Computed values

- orthorhombic K$_{2}$LiGaAs$_{2}$ (Cmce), Zn substitutional on Ga, site fraction 1/4: r²SCAN calculated maximum gap around the Fermi energy 1.259 eV, calculated E$_{LUMO}$ − E$_{HOMO}$ 0.000 eV
- monoclinic Ge$_{8}$S$_{3}$Te$_{5}$ (Cm), neutral antisite S on the Ge sublattice (site 3 of 5), supercell size: 32 atoms: r2SCAN0 (remark: doubtful) calculated maximum gap around the Fermi energy 1.159 eV, calculated E$_{LUMO}$ − E$_{HOMO}$ 1.159 eV
- monoclinic Al$_{7}$As$_{4}$Sb$_{3}$ (Cm): r²SCAN calculated maximum gap around the Fermi energy 1.093 eV, calculated E$_{LUMO}$ − E$_{HOMO}$ 1.093 eV [measured: Al7As4Sb3 (alloy, F-43m): band gap 1.64 eV (film, photocurrent spectrum)]
- orthorhombic Pb$_{5}$Se$_{2}$Te$_{3}$ (Fmmm): HSE06 calculated maximum gap around the Fermi energy 0.932 eV, calculated E$_{LUMO}$ − E$_{HOMO}$ 0.932 eV